DFT results

Co2Au2InSb (space group P-6m2)
functional: rMGGAC
magnetic moment: 0.29 μ_B/atom

tetragonal Sc2CrCu9 (space group P4/mmm)
functional: mBEEF
magnetic moment: 0.38 μ_B/atom

hexagonal FeGe (space group P6/mmm)
functional: MS2
magnetic moment: 0.69 μ_B/atom
measured: FeGe (cubic B20, P213): saturation moment per atom = 0.5 μB

tetragonal ScMnAsO (space group P4/nmm), spins 90° spiral
functional: DFT-PBEsol
remark: doubtful
magnetic moment: 0.00 μ_B/atom

tetragonal CsRb2RhO4 (space group I-4m2)
functional: mBEEF
magnetic moment: 0.25 μ_B/atom

C15 ZrFe2
functional: r2SCAN+SOC
magnetic moment: 1.12 μ_B/atom
measured: saturation moment per atom = 1.07 μB (C15, 4.2 K)

TaNb2Cr2N5 (space group Imm2), at 10 GPa
functional: r2SCAN+rVV10
magnetic moment: 0.50 μ_B/atom

trigonal CoBi2O6 (space group P-31m)
functional: DFT-PBEsol
magnetic moment: 0.17 μ_B/atom

monoclinic AgSnZnMnSe4 (space group C2), spins parallel
functional: DFT-PBEsol
magnetic moment: 0.51 μ_B/atom

trigonal CoNiCu (space group P3m1), at 8 GPa
functional: optB88-vdW
magnetic moment: 0.67 μ_B/atom

tetragonal Mn3P (space group I-4)
functional: DFT-r2SCAN
magnetic moment: 2.35 μ_B/atom

rhombohedral ordered Hf0.75Ti0.25Fe2 (space group R3m)
functional: DFT-PBEsol
remark: doubtful
magnetic moment: 0.98 μ_B/atom

hexagonal CoCu7 (space group P-6m2), on the lattice of Cu7Ag
functional: DFT-PBEsol
magnetic moment: 0.14 μ_B/atom

monoclinic Cs3RbRhO4 (space group Cm), +5.4% shear strain between [010] and [100]
functional: DFT (LDA)
magnetic moment: 0.33 μ_B/atom

Sr3NiO4 (space group Pm-3m)
functional: DFT-PBEsol
remark: not the ground state
magnetic moment: 0.25 μ_B/atom

tetragonal SmNiSi (space group I41md)
functional: DFT-r2SCAN
magnetic moment: 1.83 μ_B/atom